Computed values

LAK gives rock-salt TiN in Fm-3m (+3% biaxial strain in the (110) plane) a cell volume per atom of 10.2 A^3/atom. Experiment gives unstrained TiN (Fm-3m) a volume of 9.49 Å³/atom (diffraction).
PBE predicts that L10 NiFe in P4/mmm, no. 123 (-1.5% biaxial strain in the (001) plane) has an electronic density of states near the Fermi level (within about 0.2 eV) of 0.620 states/eV per atom, a Fermi velocity averaged over the Fermi surface of 4.593 10⁵ m/s, an electron spin polarization in an energy window around EF of -21.61 % and a highest spin magnetic moment among all atomic sites of 2.465 μ_B. When unstrained Fe0.5Ni0.5 (alloy, Fm-3m) is measured, the ordered moment is 2.54 μB (single crystal, for Fe, 300 K, disordered, neutron scattering).
PBE predicts that hexagonal LuLaRu₆Si₄ in P6/mmm, no. 191 (at 4.5 GPa) has an electronic density of states near the Fermi level (within about 0.4 eV) of 0.820 states/eV per atom.
PBEsol predicts that rhombohedral ordered Mg₀.₅Zn₀.₅SiO₃ in R3, no. 146 (-2.4% uniaxial strain along [11-20]) has an energy difference ΔE with respect to the unstrained lattice of 5.763 meV per atom and a σ (uniaxial, tension positive) of -8.579 GPa.